First-principles data

[DFT (r2SCAN)] HfWO5 [Pmn21]: ΔEf = -2.81 eV per atom
[MACE-MPA-0 (machine-learned potential)] tetragonal CCa2LaP [No. 99], at 4 GPa (remark: doubtful: it relaxed to a cell whose proportions differ from the given one's by over 8%): cell volume per atom = 23.0 A^3/atom
[PET-OMat-S (machine-learned potential)] B20 CoSi [P213], -1% biaxial strain in the (001) plane: strain energy = 2.728 meV/atom, ⟨σ∥⟩ (tension positive) = -4.088 GPa
[HSE06@PBE] Ge3Si13 [Cm], -0.8% biaxial strain in the (001) plane: calculated band gap = 1.07 eV
[SevenNet-l3i5 (machine-learned potential)] Mn3FeAs4 [Pm] (remark: without LO-TO splitting): ω_max(Γ) = 257 cm^-1
[DFT (PBEsol)] monoclinic ordered LiTa0.5Nb0.5O3 [No. 12], +1.2% uniaxial strain along [100] (remark: doubtful): CBM effective mass = 3.71 mₑ
[MACE-MPA-0 (machine-learned potential)] β-BFe [No. 62]: ΔEf = -0.09 eV per atom; vs lab value: formation enthalpy = -73 kJ/mol, or -0.3783 eV/atom (quoted from thermochemical reference data)
[MACE-MPA-0 (machine-learned potential)] hexagonal AsGeNb2 [No. 194] (remark: doubtful: it relaxed to a cell whose proportions differ from the given one's by over 8%): softest optical mode frequency at q = 0 (negative if unstable) = 89.20 cm^-1
[GW (G₀W₀@PBE)] SnSi4C5 [P3m1]: calculated band gap = 1.68 eV
[DFT (PBEsol)] La4Ti3O12 [R-3], -2.25% biaxial strain in the (0001) plane (remark: doubtful): mh* (harmonic average over directions) = 2.696 mₑ
[r²SCAN+D4] trigonal Te [P3121], +1% biaxial strain in the (0001) plane: strain energy = 0.383 meV/atom, ⟨σ∥⟩ (tension positive) = 0.210 GPa
[DFT (r2SCAN)] Sn3SSe5, sheet (remark: doubtful): CBM depth below vacuum = 5.18 eV
[DFT (PBEsol)] rhombohedral FeMnO6Sb2 [No. 146], +3% uniaxial strain along [0001], other dimensions held: magnetic moment per atom = 0.10 μ_B/atom
[PET-OMat-S (machine-learned potential)] alpha-Ga, at 4 GPa: cell volume per atom = 18.9 A^3/atom; vs lab value: Ga (Cmce) at ambient pressure: volume = 19.47 Å³/atom (diffraction)
[DFT (r2SCAN)] fluorite-type CoSi2 [No. 225], +1% biaxial strain in the (001) plane: density of states within about 0.2 eV of the Fermi energy = 0.324 states/eV per atom, average electron speed at the Fermi level = 7.871 10⁵ m/s
[HSE06@PBE] trigonal Cd2F6Hg [No. 164], +3% biaxial strain in the (0001) plane, other dimensions held: calculated smallest direct gap = 3.911 eV
[DFT (r2SCAN)] Ru3Cu4Al3 [Pm]: cell volume per atom = 12.8 A^3/atom
[MACE-MPA-0 (machine-learned potential)] monoclinic Cu5In3O4 [No. 12]: VRH shear modulus G = 6.18 GPa, polycrystalline Young's modulus (Hill) = 17.89 GPa
[MACE-MPA-0 (machine-learned potential)] PtPdSi2 [Pmn21] (remark: without LO-TO splitting): ω_max(Γ) = 349 cm^-1
[DFT (PBE)] monoclinic PtSSe3V [No. 6] (remark: doubtful: it includes the strain energy of another functional's geometry): ΔEf = -0.54 eV per atom
[WC] orthorhombic C2NiY [No. 38]: cell volume per atom = 11.9 A^3/atom
[PET-OMat-S (machine-learned potential)] CrTiN2 [P4/mmm] (remark: without LO-TO splitting): ω_max(Γ) = 507 cm^-1
[GFN1-xTB (tight binding)] trigonal NbS3SeW [No. 156], +2.4% biaxial strain in the (0001) plane: cell volume per atom = 17.7 A^3/atom
[DFT-LDA] cubic NV [No. 225]: cell volume per atom = 8.3 A^3/atom; vs lab value: volume = 8.77 Å³/atom (diffraction)
[PBE+D3(BJ)] monoclinic Hf2S8SnTi [No. 8]: mh* (harmonic average over directions) = 0.643 mₑ
[DFT (PBE)] cubic N4Pd4Sn [No. 215] (remark: doubtful: it includes the strain energy of another functional's geometry): ΔEf = 1.07 eV per atom
[PET-OMat-S (machine-learned potential)] Ta2O5 [Pmmn], +1.5% uniaxial strain along [001]: cell volume per atom = 14.3 A^3/atom; vs lab value: unstrained Ta2O5 (Pmmm): volume = 12.73 Å³/atom (diffraction)
[DFT (PBEsol)] BaPbZr2O6 [Pmm2]: static dielectric constant = 72.8
[DFT (PBEsol)] tetragonal AlPt [No. 123]: density of states within about 0.4 eV of the Fermi energy = 0.337 states/eV per atom
[PBE+D3(BJ)] trigonal Hf3S4Se2 [No. 164]: lattice parameter a = 3.637 Å, unit cell dimension c = 17.60 Å, density = 6.768 g/cc, avg. NN distance rNN = 2.579 Å, shortest bond length from Se to its first coordination sphere = 2.650 Å, first-shell Se bond distance (max.) = 2.650 Å
[DFT-LDA] B20 RhSn, +1% uniaxial strain along [110], other dimensions held: strain energy = 1.229 meV/atom, σ (uniaxial, tension positive) = 2.556 GPa
[DFT (r2SCAN)] YSnSbS4, sheet (remark: doubtful): ionisation energy = 5.75 eV